DFT results

[LDA] ScGaAlInO6 [R3], -0.75% [0001] uniaxial strain: lattice parameter along the a axis = 5.124 Å, c-axis lattice parameter = 13.49 Å, crystallographic density D_x = 5.722 g/cm3, average nearest-neighbour interatomic distance = 1.943 Å, min. O–1NN distance = 1.898 Å, longest O–X distance (X = first-shell neighbor) = 2.269 Å
[GGA-PBEsol] Bi2Al4O9 [Pbam]: lattice parameter along the a axis = 7.692 Å, b-axis lattice constant = 8.151 Å, c-axis lattice parameter = 5.709 Å, crystallographic density D_x = 6.215 g/cm3, average nearest-neighbour interatomic distance = 1.858 Å, min. O–1NN distance = 1.746 Å [measured: a = 7.713, b = 8.114, c = 5.691 Å (diffraction, on the paper's own axes), density 6220 kg/m³]
[GGA-PBEsol] ZrVC2 [P4/mmm]: lattice parameter along the a axis = 3.144 Å, c-axis lattice parameter = 4.375 Å, crystallographic density D_x = 6.382 g/cm3, average nearest-neighbour interatomic distance = 2.188 Å, min. V–1NN distance = 2.188 Å, longest V–X distance (X = first-shell neighbor) = 2.223 Å
[GGA-PBEsol] willemite-II silicon nitride, -0.75% [111] uniaxial strain: lattice parameter along the a axis = 6.446 Å, crystallographic density D_x = 3.479 g/cm3, average nearest-neighbour interatomic distance = 1.743 Å, min. N–1NN distance = 1.742 Å, longest N–X distance (X = first-shell neighbor) = 1.748 Å, mean transverse strain ε_trans = 0.141 % [measured: unstrained Si3N4 (phase not stated): density 3.2 g/cm³ (fiber)]
[GGA-PBEsol] Ni3Sn2Bi2 [C2/m], +1.5% biaxial strain in the (001) plane: lattice parameter along the a axis = 12.60 Å, b-axis lattice constant = 4.146 Å, c-axis lattice parameter = 5.388 Å, crystallographic density D_x = 10.27 g/cm3, average nearest-neighbour interatomic distance = 2.648 Å, min. Sn–1NN distance = 2.641 Å
[GGA-PBEsol] Bi3As5 [R3m], pressure: 1 GPa: lattice parameter along the a axis = 8.190 Å, c-axis lattice parameter = 10.59 Å, crystallographic density D_x = 8.114 g/cm3, average nearest-neighbour interatomic distance = 2.663 Å, min. Bi–1NN distance = 2.797 Å, longest Bi–X distance (X = first-shell neighbor) = 3.118 Å
[r²SCAN+rVV10] trigonal Ge2Bi2Te5, (0001) biaxial strain, ε = -1.5%: lattice parameter along the a axis = 4.240 Å, c-axis lattice parameter = 17.74 Å, crystallographic density D_x = 7.221 g/cm3, average nearest-neighbour interatomic distance = 2.996 Å, min. Ge–1NN distance = 2.962 Å, longest Ge–X distance (X = first-shell neighbor) = 2.983 Å [measured: unstrained Ge2Bi2Te5 (trigonal, P-3m1): a = 4.299, c = 17.335 Å (XRD), density 7.244 g/cm³ (from X-ray cell)]
[rev-vdW-DF2] TiPtSe2Te2 [P-3m1], pressure: 3 GPa: lattice parameter along the a axis = 3.774 Å, c-axis lattice parameter = 11.04 Å, crystallographic density D_x = 8.004 g/cm3, average nearest-neighbour interatomic distance = 2.631 Å, min. Te–1NN distance = 2.653 Å, longest Te–X distance (X = first-shell neighbor) = 2.653 Å
[GGA-PBE] PtPd2NiSi4 [Pm]: lattice parameter along the a axis = 5.519 Å, b-axis lattice constant = 3.503 Å, c-axis lattice parameter = 5.984 Å, crystallographic density D_x = 8.309 g/cm3, average nearest-neighbour interatomic distance = 2.395 Å, conventional unit-cell parameter β = 90.27 degrees
[GGA-PBEsol] Sb4S3SeTe2, sheet, +2.4% uniaxial strain in its plane, at right angles to a shortest lattice vector: lattice parameter along the a axis = 3.994 Å, b-axis lattice constant = 7.107 Å, average nearest-neighbour interatomic distance = 2.763 Å, out-of-plane distance between the outermost atoms = 6.892 Å, min. S–1NN distance = 2.615 Å, longest S–X distance (X = first-shell neighbor) = 3.020 Å
[GGA-PBEsol] ordered GeS0.5Se0.5, freestanding sheet: lattice parameter along the a axis = 3.845 Å, b-axis lattice constant = 4.062 Å, average nearest-neighbour interatomic distance = 2.440 Å, out-of-plane distance between the outermost atoms = 2.488 Å, min. Ge–1NN distance = 2.365 Å, longest Ge–X distance (X = first-shell neighbor) = 2.970 Å
[GGA-PBEsol] normal spinel Mg2TiO4 [Fd-3m], at 2.5 GPa: lattice parameter along the a axis = 8.337 Å, crystallographic density D_x = 3.678 g/cm3, average nearest-neighbour interatomic distance = 1.899 Å, min. O–1NN distance = 1.831 Å, longest O–X distance (X = first-shell neighbor) = 1.831 Å, relative volume change = -1.499 % [measured: Mg2TiO4 (cubic spinel, Fd-3m) at ambient pressure: a = 8.45 Å (ceramic, as sintered, X-ray diffraction); Mg2TiO4 (cubic, Fd-3m) at ambient pressure: density 3520 kg/m³]
[GGA-PBE] Sc6Cr2In [Immm]: lattice parameter along the a axis = 8.987 Å, b-axis lattice constant = 9.050 Å, c-axis lattice parameter = 9.547 Å
[GGA-PBE] K2PbSnCl6 [P4/mmm]: lattice parameter along the a axis = 5.630 Å, c-axis lattice parameter = 11.25 Å, crystallographic density D_x = 2.872 g/cm3, average nearest-neighbour interatomic distance = 3.022 Å
[GGA-PBE] Li2GeTeO6 [R3], (0001) biaxial strain, ε = +1%: lattice parameter along the a axis = 5.111 Å, c-axis lattice parameter = 13.17 Å, crystallographic density D_x = 5.186 g/cm3, average nearest-neighbour interatomic distance = 1.937 Å, min. Li–1NN distance = 1.995 Å, longest Li–X distance (X = first-shell neighbor) = 2.223 Å [measured: unstrained Li2GeTeO6 (R3): a = 4.996, c = 14.335 Å (single crystal, 273 K, single-crystal X-ray diffraction)]
[GGA-PBEsol] Na2FeCdAs2 [P-4m2], spins alternating (001) planes: lattice parameter along the a axis = 4.151 Å, c-axis lattice parameter = 7.195 Å, crystallographic density D_x = 4.878 g/cm3, average nearest-neighbour interatomic distance = 2.765 Å
[GGA-PBEsol] yttrium niobate (YNbO4) [P2_1], +0.75% [001] uniaxial strain: lattice parameter along the a axis = 5.157 Å, b-axis lattice constant = 5.170 Å, c-axis lattice parameter = 5.376 Å, crystallographic density D_x = 5.753 g/cm3, average nearest-neighbour interatomic distance = 2.014 Å, min. Nb–1NN distance = 1.914 Å [measured: unstrained YNbO4 (C2/c): density 5.52 g/cm³]
[PBE+D3(BJ)] NaAuClI [Pmm2]: lattice parameter along the a axis = 4.544 Å, b-axis lattice constant = 5.064 Å, c-axis lattice parameter = 4.613 Å, crystallographic density D_x = 5.980 g/cm3, average nearest-neighbour interatomic distance = 2.660 Å
[GGA-PBE] ordered CoGe0.25Si0.75 [P2_1], pressure: 10 GPa: lattice parameter along the a axis = 6.228 Å, b-axis lattice constant = 4.417 Å, c-axis lattice parameter = 6.264 Å, crystallographic density D_x = 7.567 g/cm3, average nearest-neighbour interatomic distance = 2.306 Å, min. Co–1NN distance = 2.287 Å
[GGA-PBE] ordered Sn0.1Ge0.1Si0.8 [R3m], (0001) biaxial strain, ε = +0.75%: lattice parameter along the a axis = 3.994 Å, c-axis lattice parameter = 48.54 Å, crystallographic density D_x = 3.091 g/cm3, average nearest-neighbour interatomic distance = 2.397 Å, min. Sn–1NN distance = 2.523 Å, longest Sn–X distance (X = first-shell neighbor) = 2.617 Å
[LDA] SrPbH4 [P-6m2]: lattice parameter along the a axis = 3.984 Å, c-axis lattice parameter = 5.248 Å, crystallographic density D_x = 6.880 g/cm3, average nearest-neighbour interatomic distance = 2.397 Å
[GGA-PBEsol] Tl3SbTe3 [R3m] (remark: doubtful): lattice parameter along the a axis = 10.20 Å, c-axis lattice parameter = 7.693 Å, min. Tl–1NN distance = 3.282 Å, longest Tl–X distance (X = first-shell neighbor) = 3.299 Å
[GGA-PBE] GeSiN2O [Cm], -1% biaxial strain in the (001) plane: lattice parameter along the a axis = 10.17 Å, b-axis lattice constant = 2.976 Å, c-axis lattice parameter = 4.838 Å, crystallographic density D_x = 3.690 g/cm3, average nearest-neighbour interatomic distance = 1.709 Å, min. N–1NN distance = 1.748 Å
[GGA-PBE] rutile NiF2 [P42/mnm]: lattice parameter along the a axis = 4.715 Å, c-axis lattice parameter = 3.094 Å, crystallographic density D_x = 4.669 g/cm3, average nearest-neighbour interatomic distance = 2.021 Å [measured: a = 4.65, c = 3.083 Å (rutile), density 4.7 g/cm³ (tetragonal)]